Computed values

Calculations on BaCaLi2Zn2 in P-3m1 with r²SCAN yield a V/N of 27.5 Å^3/atom.
Calculations on Sr5LaMg2Ag4 in I4/mmm with HSE06 yield a V/N of 32.3 Å^3/atom.
Calculations on GaS in P6_3/mmc with PBEsol+D3(BJ) yield a V/N of 17.0 Å^3/atom.
With HSE06, we obtain for BaSrCu4O6 in C2/m a V/N of 14.2 Å^3/atom.
With vdW-DF3-opt2, we obtain for orthorhombic CsPbBr3 in Pnma (+0.8% axial strain in the [001] direction) a V/N of 37.0 Å^3/atom. Experiment gives unstrained CsPbBr3 (Pnma) a volume of 39.83 Å³/atom (diffraction).
Calculations on TaNb3AsBi3 in Pmm2 with r²SCAN yield a V/N of 21.7 Å^3/atom.
Calculations on Pt2CuAl in Fm-3m with optPBE-vdW yield a V/N of 14.3 Å^3/atom.
Calculations on rutile-type IrO2 (biaxially strained by -2.4% in the (110) plane) with r²SCAN yield a V/N of 10.3 Å^3/atom. Experiment gives unstrained IrO2 (P42/mnm) a volume of 10.68 Å³/atom (diffraction).
With SevenNet-0 (machine-learned potential), we obtain for Pb2ZrNbO6 in R3m a V/N of 14.6 Å^3/atom.
Calculations on MgPbSn2Te4 in P2/m with r²SCAN yield a V/N of 31.7 Å^3/atom.
Calculations on Kr in P6_3/mmc (at 1 GPa) with HSE06+D3 yield a V/N of 42.6 Å^3/atom.
Calculations on Cd2Hg2Se3Te in R3m with PBEsol+D3 yield a V/N of 28.6 Å^3/atom.
Calculations on ZrTa2W3 in P4/mmm with PBEsol yield a V/N of 17.1 Å^3/atom.
Calculations on BaGa2Se4 in Cccm with PBEsol yield a V/N of 28.1 Å^3/atom.
With HSE06, we obtain for Heusler MnCo2Sb in Fm-3m a V/N of 13.4 Å^3/atom.
Calculations on BaLaNi2Bi2 in P-3m1 with SevenNet-l3i5 (machine-learned potential) yield a V/N of 27.1 Å^3/atom.
With PBEsol, we obtain for MgHF in I212121 a V/N of 25.3 Å^3/atom.
Calculations on CdCuVO4 in Cm with r²SCAN yield a V/N of 11.5 Å^3/atom. As measured, CdCuVO4 (Cmcm) has a volume of 12.72 Å³/atom (diffraction).
With r2SCAN0, we obtain for Ir4P4TeS3 in R3 a V/N of 15.8 Å^3/atom.
With HSE06, we obtain for Al5N2P2As in R3m (-1% uniaxial strain along [1-100]) a V/N of 16.4 Å^3/atom.
Calculations on Zr2HfNbSe8 in C2/m with rVV10 yield a V/N of 25.0 Å^3/atom.
With LDA, we obtain for InGaAsSb in Cc a V/N of 27.6 Å^3/atom.
Calculations on ZrSi3C4 in Amm2 with GFN1-xTB (tight binding) yield a V/N of 12.5 Å^3/atom.
With LDA, we obtain for Pb2MgSnTe4 in R3m (biaxially strained by -1% in the (11-20) plane) a V/N of 29.8 Å^3/atom.